| compound | space group | case | method | remark | Debye temperature from elastic constants [K] | observed |
|---|---|---|---|---|---|---|
| TaNbAl6 | P4/nmm | 2 + 2 superlattice | DFT (PBEsol) | - | 572.3 | - |
| TaCoNiAl | F-43m | (1+1) SL | EAM (force field) | - | 213.4 | - |
| MgPb2SnSe2S2 | Cm | (1+1) SL | MACE-MPA-0 (machine-learned potential) | - | 208.1 | - |
| Ti2CrWMn2 | P4mm | (1+1) SL | HSE06 hybrid DFT | - | 518.5 | - |
| RuWCo2 | Pmm2 | (1+1) SL | PET-OMat-S (machine-learned potential) | - | 432.0 | - |
| SrCaAg2AsP | P3m1 | 1 + 1 superlattice | DFT (PBEsol) | - | 297.5 | - |
| Ag2Au2SnGeO4 | C2 | (1+1) SL | SevenNet-l3i5 (machine-learned potential) | - | 177.5 | - |
| ZrHfCrSe | Amm2 | (1+1) SL | MACE-MPA-0 (machine-learned potential) | - | 260.9 | - |
| V2CoNiSi2 | P-6m2 | (1+1) SL | PET-OMat-S (machine-learned potential) | - | 495.6 | - |
| Ni4In3Sn3 | P2/c | (2+2) SL | DFT (PBEsol) | - | 265.4 | - |
| MgZnSbN3 | Cm | (1+1) SL | PET-OMat-S (machine-learned potential) | - | 479.6 | - |
| SrLiSbTe3 | P2_1/m | - | PET-OMAD-S (machine-learned potential) | - | 179.9 | - |
| Sr6SeTeS4 | C2 | - | PET-OMat-S (machine-learned potential) | - | 283.7 | - |
| MgIrRuCoC | Pmm2 | (2+2) SL | DFT (PBEsol) | - | 520.6 | - |
| PdTeSe | P3m1 | 1 + 1 superlattice | HSE06+D3(BJ) | - | 232.4 | PdTeSe (alloy, CdI2-type 1T, Se/Te disordered, P-3m1): Debye temperature 213 K (calorimetric, specific heat) |
| MnRuAs2P2 | P2/m | (1+1) SL | PET-OMat-S (machine-learned potential) | - | 509.1 | - |
| Cu2PdAuSn2 | I4mm | (1+1) SL | MACE-MPA-0 (machine-learned potential) | - | 195.9 | - |
| Ca2ZrPbO6 | C2/m | - | SevenNet-l3i5 (machine-learned potential) | - | 447.0 | - |
| FeIr2Co | P4/mmm | - | r²SCAN+rVV10 | doubtful | 351.5 | - |
| BaSrCa4SeTe5 | Cm | (1+1) SL | PET-OMAD-S+D3(BJ) (machine-learned potential) | - | 238.1 | - |
| TiAg3 | Pmmn | - | PET-MAD-S 1.6 (machine-learned potential) | - | 258.1 | - |
| AlGaN2 | P3m1 | 1 + 1 superlattice | PET-MAD-S 1.6 (machine-learned potential) | - | 742.8 | - |
| BaMgO4 | C2 | - | MACE-MPA-0 (machine-learned potential) | - | 359.0 | - |
| Cu3Ag3Al2 | Pmm2 | (1+1) SL | SevenNet-l3i5 (machine-learned potential) | - | 255.2 | - |